Computed values

At the SevenNet-0 (machine-learned potential) level, BaZrO$_2$ (barium zirconium oxide) in R3m shows a lowest optical-branch frequency at the BZ center (negative for an imaginary mode) of 61.48 cm⁻¹. At the DFT-PBEsol level, MnS$_2$ (manganese sulfide) in Pnnm (+0.75% uniaxial strain parallel to [100]) shows a lattice parameter a of 4.660 Å, a b-axis lattice constant of 5.478 Å, a unit cell dimension c of 3.177 Å, a D$_{calc}$ of 4.876 g cm⁻³, a ⟨d$_{NN}$⟩ of 2.209 Å and a shortest S–neighbor distance in the first coordination shell of 2.209 Å. As measured, unstrained MnS2 (hauerite, Pa-3) has a density of 3.46 g/cm³ (specific gravity). According to DFT-PBEsol, Ti$_4$Co$_7$Ge$_6$ (titanium cobalt germanide) in Im$\bar{3}$m (6 GPa) has a mean density of states in a window of roughly ±0.4 eV centred on E$_F$ of 0.602 states/eV per atom. At the PET-OMat-S+D3(BJ) (machine-learned potential) level, In$_3$GaSe$_4$ (indium gallium selenide) in Cm (+3.6% uniaxial strain parallel to [010]) shows a lowest optical-branch frequency at the BZ center (negative for an imaginary mode) of 38.77 cm⁻¹. At the SevenNet-0 (machine-learned potential) level, KCrAs$_2$O$_7$ in C2 (remark: without LO-TO splitting) shows a highest-frequency Γ mode without LO–TO splitting of 802 cm⁻¹. According to DFT (LDA), Cd2HgF6 in Immm (+2% biaxial strain in the (100) plane) has a calculated minimum direct band gap of 1.651 eV. According to PBE+SOC, chlorargyrite (AgCl) has a volume per atom of 22.4 Å^3/atom. In experiments on AgCl (Fm-3m), the volume is 21.33 Å³/atom (diffraction). At the revPBE level, a two-dimensional structure of NbOSe shows a mean density of states in a window of roughly ±0.2 eV centred on E$_F$ of 1.171 states/eV per atom.